At the DFT (LDA) level, the (112̄0) surface of Y₂ScAlO₆ (space group R3̄) (10.9 Å thick film) shows an ionization potential of 6.36 eV.

At the DFT-PBEsol level, the (1 1 0) surface of chalcopyrite Ga₀.₅Al₀.₅P (3.9 Å thick film) shows an ionization potential of 5.82 eV.

According to HSE06@PBE, an isolated sheet of ordered WTe₁.₂₅Se₀.₇₅ (remark: doubtful) has an ionization potential of 4.74 eV.

According to PBE+D3, the (112̄0) surface of hexagonal CdS (10.3 Å thick film) has an ionization potential of 5.98 eV. As measured, CdS (P63mc) has an ionisation energy of 7.26 eV (photoemission).

At the HSE06@PBE level, the (101̄0) surface of wurtzite GaSb (space group P6₃mc) (7.5 Å thick film) shows an ionization potential of 4.79 eV. Measurements on GaSb (F-43m) find an ionisation energy of 4.76 eV.

At the HSE06@PBE level, an isolated sheet of YBiI₆ (space group R3) (layer number N = 1) shows an ionization potential of 7.07 eV.

At the DFT-PBEsol level, the (0 1 0) surface of Ge₅C₃ (space group Cm) (5.0 Å thick film) shows an ionization potential of 4.78 eV.

According to DFT-PBEsol, the (0001) surface of YbMg₂Sb₂ (space group P3̄m1) (7.4 Å thick film) (remark: 4f levels left out) has an ionization potential of 3.95 eV.

According to PBE+D3, an isolated sheet of Cd₄I₃Br₃Cl₂ (remark: doubtful) has an ionization potential of 6.44 eV.

At the DFT-PBE level, the (112̄0) surface of MgHgZnTe₃ (space group P3m1) (6.7 Å thick film) shows an ionization potential of 5.16 eV.

At the PBE+D3 level, the (110) surface of CsSrCl3 (space group Cmcm) (12.4 Å film) shows an ionization potential of 6.46 eV.

At the DFT (LDA) level, an aluminum dopant on a boron site (AlB) in a sheet of BN (1/16 substitution) (remark: doubtful) shows an ionization potential of 6.14 eV.

According to DFT-PBE, the (1 1 0) surface of CsCl-type CsI (space group Pm3̄m) (9.9 Å thick film) has an ionization potential of 4.91 eV. In the lab, CsI (Pm-3m) shows an ionisation energy of 6.4 eV (photoemission threshold).

At the PBE0@PBE level, a sheet of GeSb2Te4 (remark: doubtful) shows an ionization potential of 5.70 eV.

At the DFT-PBEsol level, the (0 0 1) surface of ordered Ge₀.₂₅Si₀.₇₅O₂ (space group Immm) (9.1 Å thick film) shows an ionization potential of 7.50 eV.

At the DFT-PBEsol level, an isolated sheet of GeBiSbTe₃Se shows an ionization potential of 5.12 eV.